wurtzite aluminium phosphide by DFT-PBEsol => lowest q = 0 optical phonon frequency ν_opt (minus sign if imaginary) 99.10 cm^-1, κ_l,avg (300 K) 75.72 W/m-K, phonon thermal conductivity perpendicular to the c-axis at 300 K 76.86 W/m-K, c-axis phonon thermal conductivity κ_ph at T = 300 K 73.46 W/m-K, mean κ_lat of the monoisotopic crystal at T = 300 K 75.72 W/m-K [experiment: AlP (F-43m): thermal conductivity 0.9 W/(cm K), or 90 W/(m K) (300 K); AlP (sphalerite, F-43m): thermal conductivity 92 W/(m K) (300 K); AlP (zincblende, F-43m): thermal conductivity 90 W/(m K) (298 K)]
NaNCO (space group R3m), at 8 GPa by DFT-PBEsol => C11 70.34 GPa, C12 48.01 GPa, C13 61.72 GPa, C33 188.4 GPa, C44 -31.43 GPa
niccolite (nickel arsenide), -1% biaxial strain in the (11-20) plane by DFT-PBE => V/N 14 Å³/atom [experiment: unstrained NiAs (P63/mmc): volume 14.07 Å³/atom (diffraction)]
cubic boron arsenide by DFT-PBEsol (remark: without LO-TO splitting) => maximum zone-center phonon frequency (no LO-TO splitting) 693 cm^-1 [experiment: highest zone-centre phonon 698 cm⁻¹ (zinc blende, single crystal, 294 K, Raman spectroscopy)]
HfNbCN (space group P3m1) by SevenNet-l3i5 (machine-learned potential) => V/N 12 Å³/atom
ZrSiC2 (space group R3m) by SevenNet-l3i5 (machine-learned potential) (remark: doubtful: the cell is unstable against strain in DFT) => C44 27.26 GPa, VRH Poisson's ratio 0.348, longitudinal acoustic velocity (polycrystalline average) 7.149 km s⁻¹, transverse acoustic velocity v_T in polycrystalline form 3.450 km s⁻¹, Debye temperature from elastic wave velocities 480.1 K
GaAlNP (space group Pmm2) by rSCAN (remark: doubtful) => electronic DOS in a window of about ±0.2 eV centered on the Fermi energy 0.015 states/eV per atom
InGaP2 (space group R-3m) by WC => electronic DOS in a window of about ±0.2 eV centered on the Fermi energy 0.536 states/eV per atom, average Fermi velocity 7.069 10⁵ m/s